Simulation summary

With PBE, we obtain for ordered Sn0.5Ge0.25Si0.25 (Pmm2) a V/N of 29.0 A^3/atom.

With vdW-DF2, we obtain for ordered Sc0.5Al0.5N (P3m1) (ε_[11-20] = +2.4%, uniaxial) a V/N of 13.3 A^3/atom.

Calculations on ordered In0.25Al0.75P0.5As0.5 (Fmm2) with PBEsol yield a V/N of 22.8 A^3/atom.

With PBEsol, we obtain for ZrCoBi (F-43m) (+1.5% uniaxial strain along [110]) a V/N of 19.4 A^3/atom.

With PET-OMat-S (machine-learned potential), we obtain for As2CeIn2 (P-3m1) a V/N of 26.8 A^3/atom.

Calculations on CrFePd6 (I4mm) with LDA (remark: doubtful: the run may have ended in a false, metastable or unconverged electronic or spin state) yield a V/N of 13.4 A^3/atom.

With PBEsol, we obtain for Ba2O6PbZr (Fm-3m) ((001) in-plane biaxial strain of -3%) a V/N of 14.6 A^3/atom.

Calculations on ordered RuGe0.25Si0.75 (R3) with PET-OMat-S (machine-learned potential) yield a V/N of 13.6 A^3/atom.

Calculations on Pt2S3Se3Sn (P3m1) (ε_[11-20] = +1.5%, uniaxial) with r²SCAN+D3(BJ) yield a V/N of 21.3 A^3/atom.

Calculations on InO6Sc3 (R3) ((0001) in-plane biaxial strain of -2%) with PBEsol yield a V/N of 11.7 A^3/atom.

With PET-OMat-S (machine-learned potential), we obtain for NbW (Cmmm) a V/N of 17.1 A^3/atom.

With PET-OMat-S (machine-learned potential), we obtain for MoSTe (F-43m) a V/N of 22.7 A^3/atom.

With PBEsol, we obtain for Al3Co (Pm-3m) (ε_[111] = +3%, uniaxial) a V/N of 13.5 A^3/atom.

With PBEsol, we obtain for Al2AsN (P-4m2) a V/N of 15.6 A^3/atom.

When unstrained O3PbTi (P4mm) is measured, the volume is 12.68 Å³/atom (298 K, diffraction). With PBE, we obtain for macedonite (O3PbTi) ((110) in-plane biaxial strain of +1%) (remark: doubtful: it relaxed to a cell whose proportions differ from the given one's by over 8%) a V/N of 14.3 A^3/atom.

Calculations on Ag2CoSn (Pm) with MACE-MPA-0 (machine-learned potential) yield a V/N of 17.4 A^3/atom.

Calculations on Ta3WMo2 (Amm2) (-0.75% uniaxial strain along [010]) with r²SCAN yield a V/N of 16.7 A^3/atom.

With r²SCAN, we obtain for ordered Si2.25Ge0.75N4 (P1) ((100) in-plane biaxial strain of -1.5%) a V/N of 10.7 A^3/atom.

With PBEsol, we obtain for ordered GdGe0.5Si0.5 (Amm2) ((001) in-plane biaxial strain of -0.8%) a V/N of 21.8 A^3/atom.

Calculations on HgSe6SiW6 (P-6) with GFN1-xTB (tight binding) yield a V/N of 19.9 A^3/atom.

Calculations on AlAsIn2N2 (P3m1) with PBE+D3 yield a V/N of 17.5 A^3/atom.

When ZnTe (P63mc) is measured, the volume is 27.59 Å³/atom (diffraction). Calculations on wurtzite ZnTe (P63mc) with revPBE yield a V/N of 30.3 A^3/atom.

Calculations on CdI2-type HfSe2 (ε_[11-20] = -1.5%, uniaxial) with rev-vdW-DF2 yield a V/N of 24.7 A^3/atom.

Calculations on C4NbW3 (P4/mmm) with PBE yield a V/N of 10.6 A^3/atom.